Calculated properties

Q: What does DFT-PBEsol give for LaRh2SiAs in I4mm?
A: The bulk modulus is 143 GPa.

Task: estimate the DFT-r2SCAN result for Pt4SiGe in Imma.
Answer: volume 15.5 Å³ per atom

Task: estimate the DFT-HSE06 result for Ba2SrCaTe4 in P2/m.
Answer: computed band gap 2.27 eV

Q: What does DFT-PBEsol give for Co2Ge2Si in P-3m1?
A: The bulk modulus is 167 GPa.

Task: estimate the PET-OMat-S (machine-learned potential) result for LaZn2Al2 in I4/mmm.
Answer: lowest optical phonon at the zone centre (negative if imaginary) 95.87 cm⁻¹

Task: estimate the DFT-HSE06 result for TiAl3-type TaPt3.
Answer: elastic constant C13 231.2 GPa, elastic constant C33 421.3 GPa, elastic constant C44 156.5 GPa, Poisson's ratio (Hill average) 0.313, longitudinal speed of sound in a polycrystal 4.730 km/s and transverse speed of sound in a polycrystal 2.467 km/s

Task: estimate the WC result for Nb2PbC in P63/mmc (keeping the Nb2GaC lattice).
Answer: density of states within about 0.2 eV of the Fermi level 0.408 states/eV per atom

Q: What does r²SCAN+SOC give for Zn3CoN in P4/mmm ([001] axis strained uniaxially by +2%)?
A: The density of states within about 0.2 eV of the Fermi level is 0.282 states/eV per atom, the largest spin moment on one atom is 0.966 μB and the largest orbital moment on one atom, in size is 0.036 μB.

Q: What does BEEF-vdW give for MoTa2W3 in P2/m?
A: The volume is 16.7 Å³ per atom.

Q: What does r²SCAN+D3(BJ) give for CaAl2S4 in R-3m (+4.5% shear strain between [1-100] and [0001]) (remark: without LO-TO splitting)?
A: The highest zone-center phonon is 599 cm⁻¹.

Task: estimate the DFT-r2SCAN result for Pb2Fe2OS2F2 in I4/mmm (-3% biaxial strain in the (001) plane, other dimensions held).
Answer: magnetic moment 0.89 μB per atom

Q: What does optB86b-vdW give for NbV3C4 in Pmm2 (remark: doubtful: it includes the strain energy of another functional's geometry)?
A: The formation energy is 0.06 eV per atom.

Q: What does DFT-HSE06 give for HfTaAg in P4/nmm (remark: doubtful: it includes the strain energy of another functional's geometry)?
A: The formation energy is -0.03 eV per atom.

Task: estimate the r²SCAN+D3(BJ)-ATM result for In5GaS8 in I-4 ([110] axis strained uniaxially by +1%).
Answer: volume 23.1 Å³ per atom

Task: estimate the SCAN+rVV10 result for Ca2SiF8 in C2/m.
Answer: formation energy -3.93 eV per atom

Task: estimate the DFT-HSE06 result for Al3BN4 in P-43m.
Answer: computed band gap 4.64 eV

Q: What does DFT-HSE06 give for RuPtZnAl in F-43m?
A: The density of states within about 0.2 eV of the Fermi level is 0.214 states/eV per atom, the mean Fermi velocity is 10.72 10⁵ m/s, the shear modulus (Hill average) is 116.1 GPa, the Young's modulus (Hill average) is 294.9 GPa, the elastic constant C11 is 353.6 GPa and the elastic constant C12 is 143.4 GPa.

Task: estimate the DFT-PBEsol result for Tl2LiIrCl6 in I4/m (remark: doubtful).
Answer: lowest optical phonon at the zone centre (negative if imaginary) -87.91 cm⁻¹

Task: estimate the DD-RSH-CAM result for Ca2HgF6 in Immm.
Answer: computed smallest direct gap 8.662 eV

Task: estimate the r²SCAN+D3(BJ) result for germanium telluride (GeTe) in Cmcm (remark: without LO-TO splitting).
Answer: highest zone-center phonon 270 cm⁻¹
When GeTe (R3m) is measured, the highest zone-centre phonon is 123 cm⁻¹ (Raman).

Task: estimate the DFT-r2SCAN result for K2MgSiS4 in I-42m.
Answer: lowest optical phonon at the zone centre (negative if imaginary) 85.75 cm⁻¹, mean electronic relative permittivity 3.797, long-wavelength refractive index (mean over directions) 1.949 and birefringence (extraordinary less ordinary index) 0.096

Task: estimate the WC result for ZrSi2 in P6/mmm.
Answer: volume 16.5 Å³ per atom
In experiments on ZrSi2 (Cmcm), the volume is 16.71 Å³/atom (diffraction).

Task: estimate the DFT-PBEsol result for Li4OBrI in I4mm.
Answer: shear modulus (Hill average) 18.82 GPa, Young's modulus (Hill average) 46.14 GPa, elastic constant C11 68.34 GPa, elastic constant C12 18.28 GPa and elastic constant C13 16.89 GPa

Task: estimate the r²SCAN+SOC result for LiMgSc2Pt2 in P-1.
Answer: volume 17.7 Å³ per atom